DFT results

Within DFT-PBEsol, B1 barium selenide (external pressure of 3 GPa) is found to have a lattice constant a of 6.411 Å, a density of 5.453 g/cm³, a mean distance to the nearest neighbour of 3.205 Å, a shortest distance from Se to its first shell of neighbours of 3.205 Å, a longest distance from Se to its first shell of neighbours of 3.205 Å and a change in volume of -6.236 %. As measured, BaSe (cubic, Fm-3m) at ambient pressure has a density of 5.02 g/cm³ (298 K). As measured, BaSe (rock-salt, Fm-3m) at ambient pressure has a = 6.62 Å.
tetragonal barium molybdate (external pressure of 6 GPa) was studied in DFT (LDA), where its volume equals 14.6 Å³ per atom. As measured, BaMoO4 (I41/a) at ambient pressure has a volume of 16.67 Å³/atom (298 K, diffraction).
Within DFT-PBEsol, AsAuZn [#216] (remark: doubtful: the cell is unstable against strain in DFT) is found to have an elastic constant C11 of 73.99 GPa, an elastic constant C12 of 99.15 GPa and an elastic constant C44 of -49.00 GPa.
w-boron nitride [#186] was studied in PET-MAD-S 1.6 (machine-learned potential), where its bulk modulus equals 364 GPa. In the lab, BN (P63mc) shows a bulk modulus of 400 GPa (wurtzite, 300 K).
HfRuN [P3m1] was studied in DFT-PBEsol, where its elastic constant C13 equals 154.4 GPa, its elastic constant C33 equals 375.3 GPa, its elastic constant C44 equals 58.40 GPa, its Drude plasma energy (mean over directions) equals 4.566 eV, its Drude plasma energy (in the basal plane) equals 3.914 eV and its Drude plasma energy (along c) equals 5.650 eV.
L12 Pt₃Sn [#221] (external pressure of 8 GPa) was studied in DFT-PBEsol, where its density of states within about 0.2 eV of the Fermi level equals 0.289 states/eV per atom, its mean Fermi velocity equals 3.232 10⁵ m/s, its Drude plasma energy (mean over directions) equals 2.473 eV and its resistivity times mean free path, ρλ (mean over directions) equals 29.07 10⁻¹⁶ Ω m².
delta-CuTi [#123] was studied in DFT-PBEsol, where its resistivity times mean free path, ρλ (in the basal plane) equals 4.694 10⁻¹⁶ Ω m² and its resistivity times mean free path, ρλ (along c) equals 7.138 10⁻¹⁶ Ω m².
Al₃As₂P [#156] (+2% equibiaxial strain in (101̄0), other strain components zero) was studied in HSE06+D3(BJ), where its theoretical band gap equals 2.00 eV.
sphalerite (zinc sulfide) (under uniaxial strain of -1.6% in the [111] direction) was studied in DFT-PBEsol, where its energy relative to the unstrained cell equals 2.054 meV/atom and its uniaxial stress, positive in tension equals -1.933 GPa.
Within LDA (VWN), VB [Cmcm] (on the lattice of MoB) is found to have a theoretical band gap of 0.00 eV. Experimentally, unstrained VB (Cmcm) has a band gap of 0 eV (metallic, no gap).
Cu [Fm-3m] was studied in PET-OMAD-S (machine-learned potential), where its bulk modulus equals 152 GPa. When Cu (Fm-3m) is measured, the bulk modulus is 140 GPa (fcc).
zincblende beryllium sulfide [#216] (under uniaxial strain of +1% in the [110] direction) was studied in PET-OMAD-S (machine-learned potential), where its volume equals 14.2 Å³ per atom.
Within PET-OMAD-S (machine-learned potential), B₆Ti₂V [#166] is found to have a shear modulus (Hill average) of 246.0 GPa, a Young's modulus (Hill average) of 554.9 GPa, a highest zone-centre vibration of the computed cell of 930.3 cm⁻¹, an energy of mixing from TiB2 and VB2 in the P6/mmm structure of -0.083 meV/atom, a Poisson's ratio (Hill average) of 0.128 and a longitudinal speed of sound in a polycrystal of 10.95 km/s.
HfN₄Nb₂Ta [#99] was studied in DFT (r2SCAN), where its density of states within about 0.2 eV of the Fermi level equals 0.391 states/eV per atom.
calcium carbide-I (under uniaxial strain of +3% in the [110] direction) was studied in DFT-PBEsol, where its energy relative to the unstrained cell equals 3.890 meV/atom and its uniaxial stress, positive in tension equals 2.742 GPa.
Within PET-OMAD-S (machine-learned potential), PbSnSe2 [R-3m] is found to have a bulk modulus of 46 GPa.
Within DFT-PBEsol, γ′-Co₃Ta is found to have a density of states within about 0.2 eV of the Fermi level of 0.969 states/eV per atom, a mean Fermi velocity of 2.552 10⁵ m/s, a Drude plasma energy (mean over directions) of 4.412 eV and a resistivity times mean free path, ρλ (mean over directions) of 9.451 10⁻¹⁶ Ω m².
NaLi2Sb [Fm-3m] was studied in DFT (r2SCAN), where its energy of formation equals -0.69 eV per atom.
2H-tin disulfide [#164] ((0001) in-plane biaxial strain of -3%) was studied in PBE+D3(BJ), where its elastic constant C13 equals 14.54 GPa, its elastic constant C33 equals 34.48 GPa, its elastic constant C44 equals 8.70 GPa, its energy relative to the unstrained cell equals 20.79 meV/atom, its mean in-plane stress, positive in tension equals -5.035 GPa and its Poisson's ratio (Hill average) equals 0.262. Measurements on unstrained SnS2 (2H (also labelled 1T), trigonal berndtite, P-3m1) find a C33 of 39 GPa (single crystal, 295 K, rho*v_L^2 from time-domain Brillouin scattering velocity).
Within PBE0, chalcopyrite copper gallium telluride is found to have a theoretical smallest direct gap of 1.735 eV. When it is measured, the band gap is 1.23 eV (chalcopyrite).
Within SevenNet-0 (machine-learned potential), GeMgO₂ [#166] is found to have a lowest optical phonon at the zone centre (negative if imaginary) of -168.3 cm⁻¹.
rock-salt CaO [Fm-3m] was studied in DFT-PBE, where its volume equals 14.3 Å³ per atom. In experiments on it, the volume is 13.92 Å³/atom (300 K, diffraction).
C₂NbTi [#123] was studied in SCAN, where its density of states within about 0.4 eV of the Fermi level equals 0.295 states/eV per atom.
Li3Sb [Fm-3m] (+0.8% uniaxial strain along [110]) was studied in PBEsol+D3, where its mean electron mass equals 0.36 electron masses.
Within DFT (r2SCAN), Pd₃Sn [#221] (using the Ni₃Sn cell parameters) is found to have a density of states within about 0.2 eV of the Fermi level of 0.232 states/eV per atom and a mean Fermi velocity of 3.669 10⁵ m/s.
barium bromide [#62] (using the BaCl₂ cell parameters) was studied in DFT-PBEsol, where its mean electron mass equals 0.55 electron masses.
PtTe [#187] was studied in DFT-PBE, where its density of states within about 0.2 eV of the Fermi level equals 0.674 states/eV per atom and its mean Fermi velocity equals 4.586 10⁵ m/s.
Within DFT-PBEsol, fluorite-type titanium hydride (external pressure of 1.5 GPa) (remark: without LO-TO splitting) is found to have a top optical phonon of 1325 cm⁻¹.
lithium [#229] (+1.6% equibiaxial strain in (001), other strain components zero) was studied in rev-vdW-DF2, where its density of states within about 0.2 eV of the Fermi level equals 0.485 states/eV per atom, its mean Fermi velocity equals 8.384 10⁵ m/s, its Drude plasma energy (mean over directions) equals 6.622 eV, its Drude plasma energy (in the basal plane) equals 6.621 eV, its Drude plasma energy (along c) equals 6.625 eV and its resistivity times mean free path, ρλ (mean over directions) equals 9.670 10⁻¹⁶ Ω m². Measurements on unstrained Li (Im-3m) find a plasma energy of 6.4 eV (Drude fit to optical data) and a plasma energy of 6.4 eV (by fitting optical data).
Within PET-MAD-S 1.6 (machine-learned potential), C₂HfSi [#115] is found to have an elastic constant C44 of 63.43 GPa, a Poisson's ratio (Hill average) of 0.338, a longitudinal speed of sound in a polycrystal of 5.826 km/s, a transverse speed of sound in a polycrystal of 2.882 km/s and an elastic Debye temperature of 411.2 K.
rocksalt sodium bromide [#225] was studied in GLLB-SC, where its theoretical smallest direct gap equals 7.891 eV. As measured, NaBr (Fm-3m) has a band gap of 7.5 eV (NaCl structure).
Within DFT (r2SCAN), AlB2-type tantalum diboride is found to have a volume of 9.1 Å³ per atom. Experiment gives it a volume of 8.90 Å³/atom (diffraction).